First-principles data

1. HfZn2 in P-62m: DFT-r2SCAN volume per atom 16 Å^3/atom; vs observed: HfZn2 (Fd-3m): volume 16.34 Å³/atom (diffraction)
2. Cs2ZnBiH in P21/m: r²SCAN+rVV10 volume per atom 36 Å^3/atom
3. Ba6Te5 in C2/m: r²SCAN+rVV10 volume per atom 46 Å^3/atom
4. Rb3CaMn2Br9 in P-3m1: r²SCAN+U+rVV10 volume per atom 32 Å^3/atom
5. Ti3CuAl3Ge2 in P-62m: DFT-r2SCAN volume per atom 15 Å^3/atom
6. MgMnV2O6 in Cm: r²SCAN+U volume per atom 13 Å^3/atom
7. KCaSbS4 in P21/m: r²SCAN+rVV10 volume per atom 27 Å^3/atom
8. AuSb3S in P21/m: r²SCAN+rVV10 volume per atom 25 Å^3/atom
9. Fe2Se3S in Pm: DFT-r2SCAN volume per atom 16 Å^3/atom
10. La2GeTe in R3m: r²SCAN+rVV10 volume per atom 33 Å^3/atom
11. Cs2TiH4F10 in P21/c: DFT-r2SCAN volume per atom 15 Å^3/atom
12. K2Cu5(OH)4Cl8·2H2O in Pc: r²SCAN+U volume per atom 15 Å^3/atom; vs observed: K2Cu5H8Cl8O6 (P21/c): volume 15.51 Å³/atom (diffraction)